DFT results

Within PBEsol, the zirconium titanium vanadium silicide ZrTiVSi3 [Amm2] (applied [001]–[010] shear of +0.75%) is found to have a mean density of states in a window of roughly ±0.2 eV centred on E_F of 0.473 states/eV per atom, an E(ε) − E(0) of 0.307 meV/atom and a σ_shear of 0.867 GPa.
Within PBE, PbCdS2 [R-3m] is found to have a volume per atom of 23.9 A^3/atom.
diboron trioxide [R-3c] (+3% biaxial strain in (0001), no Poisson relaxation) was studied in r2SCAN+rVV10 (remark: doubtful), where its harmonic mean of the directional hole effective masses equals 2.013 m0.
Within PET-OMat-S (machine-learned potential), tetragonal bismuth(III) oxychloride [P4/nmm] is found to have a volume per atom of 20.1 A^3/atom. Experiment gives BiOCl (P4/nmm) a volume of 18.49 Å³/atom (293 K, diffraction).
Within PBE, the beryllium cadmium zinc selenide BeCd2ZnSe4 [Pm] is found to have a CBM effective mass of 0.11 m0.
YScTi2O6 [P21/c] was studied in PBEsol, where its net spin moment equals 0.20 Bohr magnetons per atom.
Within r2SCAN, palladinite (palladous oxide) is found to have a volume per atom of 12.5 A^3/atom. In the lab, it shows a volume of 12.23 Å³/atom (diffraction).
Within PBE, the strontium palladium oxide Sr2PdO3 [Immm] ((100) biaxial strain, ε = +0.75%) is found to have an E(ε) − E(0) of 1.364 meV/atom and an average in-plane stress (σ_xx + σ_yy)/2 (tensile > 0) of 2.019 GPa.
PbSi5N8 [R-3m] ((0001) biaxial strain, ε = +1.5%) was studied in r2SCAN, where its volume per atom equals 9.6 A^3/atom.
MnPt [P4/mmm] (+3% biaxial strain in the (001) plane, other dimensions held) was studied in RPBE, where its net spin moment equals 0.00 Bohr magnetons per atom.
A sheet of WMo3SSe7 (+1% biaxial strain in its plane) was studied in HSE06@PBE, where its calculated E_g equals 1.90 eV.
Within LDA, Lu3CuS3Te2 [P-62m] (remark: doubtful) is found to have a CBM effective mass of 0.92 m0.